{"compound": "PuGa₂", "space_group": "#191", "system": "+1.5% isotropic strain within the (112̄0) plane", "method": "WC", "near-Fermi-level density of states (DOS, window half-width ≈ 0.2 eV) [states/eV per atom]": 1.928, "average vF [10⁵ m/s]": 1.463, "spin polarization near the Fermi level [%]": 69.05, "largest atomic spin magnetic moment [μ_B]": 4.990}
{"compound": "Ti₄TaC₅", "space_group": "#87", "system": "in the Zr₄TaC₅ lattice", "method": "BEEF-vdW", "near-Fermi-level density of states (DOS, window half-width ≈ 0.2 eV) [states/eV per atom]": 0.282}
{"compound": "hematite (Fe₂O₃)", "system": "[112̄0]–[0001] shear strain: +1.12%", "method": "DFT (PBEsol)", "near-Fermi-level density of states (DOS, window half-width ≈ 0.2 eV) [states/eV per atom]": 0.781, "spin polarization near the Fermi level [%]": -98.26, "largest atomic spin magnetic moment [μ_B]": 0.939, "experiment": "unstrained Fe2O3 (R-3c): ordered moment = 4.6 μB (for Fe)"}
{"compound": "YRu₃Si₂", "space_group": "#191", "method": "TPSS", "remark": "doubtful", "near-Fermi-level density of states (DOS, window half-width ≈ 0.2 eV) [states/eV per atom]": 0.896}